Computed values

V3Ni2 (C2/c)
functional: DFT-HSE06
average DOS within approximately ±0.4 eV of the Fermi level: 0.750 states/eV per atom

Cu4GeTe5 (R-3m, no. 166), cell parameters taken from Sn4GeTe5
functional: DFT-r2SCAN
average nearest-neighbor distance: 2.729 Å
average distance from the Cu site to its 6 nearest neighbors: 2.761 Å

double perovskite Sr2AlTaO6 (Fm-3m), +2% uniaxial strain along [110]
functional: DFT-r2SCAN
median optical excitation energy: 9.640 eV
total energy per atom referenced to zero strain: 4.161 meV per atom
longitudinal stress in uniaxial tension (+) or compression (−): 5.816 GPa

PbRuNbLi (F-43m, no. 216)
functional: GAM
remark: doubtful
average electronic part of the relative permittivity: 30.83
orientationally averaged refractive index in the long-wavelength limit: 5.552

Rh2CoGe (I4/mmm)
functional: SevenNet-l3i5 (machine-learned potential)
bulk elastic modulus: 220 GPa

HfGeO4 (Cmmm)
functional: SevenNet-0 (machine-learned potential)
bulk elastic modulus: 206 GPa
measured: HfGeO4 (I41/a): bulk modulus = 242 GPa

Al4CoCdO8 (F-43m, no. 216), cell parameters taken from CoCuAl4O8
functional: DFT-HSE06
calculated band gap: 4.85 eV

AgPt4Ca2Sb3 (P-4m2, no. 115)
functional: r2SCAN+rVV10
remark: doubtful
average DOS within approximately ±0.2 eV of the Fermi level: 0.382 states/eV per atom

C32H26P2O4 (P-1)
functional: rVV10
calculated band gap: 1.13 eV

C14N2H6SeS (P1, no. 1), pressurized to 6 GPa
functional: r2SCAN+D3(BJ)
maximum first-shell bond length around selenium: 1.884 Å
(V − V_0)/V_0: -20.45 %

AlLuH4F2 (I4/mmm, no. 139)
functional: r2SCAN+rVV10
calculated band gap: 3.01 eV

Sc2MgS4 (R-3m, no. 166), [11-20], [1-100] shear strain component = +3.6%
functional: r2SCAN+D3(BJ)
electron effective mass: 1.47 m0

In2CrO6 (I-42m), on the lattice of In2MoO6
functional: r2SCAN0
calculated min. direct gap: 4.190 eV

CaF2-type FeSi2
functional: DFT-r2SCAN
V/N: 12.7 A^3/atom
measured: FeSi2 (P4/mmm): volume = 12.88 Å³/atom (diffraction)

NiCoRu4Ta2 (P4/mmm, no. 123), uniaxially strained by -3% along [001]
functional: DFT-PBEsol
remark: doubtful
total energy per atom referenced to zero strain: 6.982 meV per atom

OsMnBaO6 (P312, no. 149), -4.5% biaxial strain in (0001), no Poisson relaxation
functional: r2SCAN-L
maximum local spin moment: 2.649 μ_B